Calculated properties

aluminum tantalate (AlTaO4) [I-4m2] / DFT (PBE) / volume 11.6 Å³ per atom; vs observed: AlTaO4 (C2/m): volume 11.73 Å³/atom (diffraction)
TaVSe5 [Pm], +1% biaxial strain in the (001) plane / PBE+D3(BJ) / volume 28.0 Å³ per atom
MoSSe [P-6m2] / DFT-LDA / volume 18.3 Å³ per atom
SrTl [Pm-3m] / WC / volume 33.1 Å³ per atom; vs observed: volume 32.92 Å³/atom (diffraction)
alpha-magnesium chloride / PBE+D3(BJ) / volume 22.1 Å³ per atom; vs observed: volume 21.88 Å³/atom (diffraction)
La2RuCuSb4 [P-4m2], -1% biaxial strain in the (100) plane / DFT (PBE) / volume 25.2 Å³ per atom
Ga2AlAs3 [Imm2], +1% biaxial strain in the (001) plane / GFN1-xTB (tight binding) / volume 23.4 Å³ per atom
ordered SnS0.5Te0.25Se0.25 [Pm] / r2SCAN+rVV10 / volume 27.5 Å³ per atom
LaOI [P4/nmm] / DFT (PBEsol) / volume 25.9 Å³ per atom; vs observed: volume 26.12 Å³/atom (diffraction)
ideal β-cristobalite germanium dioxide [Fd-3m] / DFT (PBE) / volume 21.3 Å³ per atom; vs observed: GeO2 (P42/mnm): volume 9.21 Å³/atom (diffraction)
TiV2NbO8 [Cmmm], -1.5% uniaxial strain along [100] / CHGNet 0.3.0 (machine-learned potential) / volume 10.9 Å³ per atom
ordered Ba0.5Ca0.5RuO3 [I-42m] / DFT (PBE) / volume 12.6 Å³ per atom
HfTiCSi [Pmn2_1] / PET-OMAD-S (machine-learned potential) / volume 13.1 Å³ per atom
ordered LiTa0.5Nb0.5O3 [C2], -1.5% biaxial strain in the (001) plane / DFT-LDA / volume 11.0 Å³ per atom
cubic perovskite KMnF3 [Pm-3m] / SevenNet-0 (machine-learned potential) / volume 15.5 Å³ per atom; vs observed: volume 14.70 Å³/atom (298 K, diffraction)
ordered W0.75Mo0.25Si2 [C2/m], at 10 GPa / PET-OMat-S (machine-learned potential) / volume 13.1 Å³ per atom